Compound & Symmetry & System & Method & Remark & Highest-frequency Γ mode without LO–TO splitting [cm-1] & lab value \\
\hline
AlB$_{3}$As$_{4}$ & R3m & - & PET-MAD-S 1.6 (machine-learned potential) & without LO-TO splitting & 671 & - \\
rhombohedral BaBiO$_{3}$ & R$\bar{3}$ & +2.25% biaxial strain in the (11-20) plane, other dimensions held & PET-MAD-S 1.6 (machine-learned potential) & doubtful: the cells may differ in a second way, such as a distortion that only some of them made, so their differences needn't come from the stated change; without LO-TO splitting & 497 & unstrained BaBiO3 (monoclinic distorted perovskite, C2/m): highest zone-centre phonon 570 cm⁻¹ (Raman scattering) \\
TiAl3-type TaPd$_{3}$ & - & +3.6% uniaxial strain along [100], other dimensions held & PET-MAD-S 1.6 (machine-learned potential) & without LO-TO splitting & 193 & - \\
cubic inverse perovskite Ca$_{3}$GeO & - & at 8 GPa & SOGGA11 & without LO-TO splitting & 384 & - \\
Ta3In & P4/mmm & -2.4% biaxial strain in the (100) plane & PET-MAD-S 1.6 (machine-learned potential) & without LO-TO splitting & 184 & - \\
Cs$_{2}$MoOBr$_{5}$ & I4mm & on the lattice of Cs2MoOCl5 & GGA-PBEsol & without LO-TO splitting & 949 & - \\
InCu4Sn & F-43m & - & HSEsol & without LO-TO splitting & 282 & - \\
BaPbS$_{2}$ & Pm & - & r²SCAN & without LO-TO splitting & 200 & - \\
Hg4Zn4S7Se & P3m1 & - & GGA-PBEsol & without LO-TO splitting & 330 & - \\
ZnAl$_{4}$Sb$_{4}$S & R3m & - & HSE & without LO-TO splitting & 441 & - \\
Fr$_{2}$NaH$_{3}$ & I4/mmm & - & GGA-PBEsol & without LO-TO splitting & 809 & - \\
CaSnN2 & P4/nmm & - & GGA-PBEsol & without LO-TO splitting & 710 & - \\
TaWSe$_{2}$Te$_{2}$ & P$\bar{6}$m2 & - & optB88-vdW & without LO-TO splitting & 270 & - \\
stannite-type Ag$_{2}$ZnSnS$_{4}$ & - & +1.5% biaxial strain in the (001) plane, other dimensions held & r²SCAN & without LO-TO splitting & 324 & - \\
LiScAlBiO$_{6}$ & R3 & -3% uniaxial strain along [1-100] & GGA-PBEsol & without LO-TO splitting & 680 & - \\
MgCd$_{2}$ZnSe$_{4}$ & P$\bar{4}$2m & - & GGA-PBEsol & without LO-TO splitting & 282 & - \\
RuO4 & I-42m & at 6 GPa & rVV10 & without LO-TO splitting & 916 & - \\
CuAsS & P$\bar{3}$m1 & -1.6% biaxial strain in the (10-10) plane & r²SCAN & without LO-TO splitting & 378 & - \\
RbCsSc2Te4 & P-6m2 & - & LDA & without LO-TO splitting & 250 & - \\
BaMgAl & I4/mmm & - & r²SCAN & without LO-TO splitting & 292 & - \\
ZnCd$_{3}$O$_{4}$ & Pmmm & - & GGA-PBEsol & without LO-TO splitting & 464 & - \\
CsKZrF$_{6}$ & P312 & - & r²SCAN & without LO-TO splitting & 566 & - \\
Ag$_{2}$AsGaO$_{4}$ & P$\bar{3}$m1 & on the lattice of Ag2InGaO4 & GGA-PBEsol & without LO-TO splitting & 644 & - \\
SrGa$_{2}$P$_{2}$ & P6$_{3}$/mmc & - & GGA-PBEsol & without LO-TO splitting & 310 & - \\